First-principles data

crystal & space group & system & functional & remark & top optical phonon [cm⁻¹] & observed \\
\hline
BN & Fmm2 & at 2 GPa & rev-vdW-DF2 & without LO-TO splitting & 1352 & BN (hexagonal, AA' stacking, P63/mmc) at ambient pressure: highest zone-centre phonon 1367 cm⁻¹ (infrared spectroscopy) \\
PtCo$_{3}$GeSi$_{3}$ & #6 & - & MACE-MPA-0 (machine-learned potential) & without LO-TO splitting & 385 & - \\
Ge$_{5}$Si$_{3}$ & #156 & - & r2SCAN meta-GGA & without LO-TO splitting & 410 & - \\
AlInO3 & R3c & - & DFT-LDA & without LO-TO splitting & 688 & - \\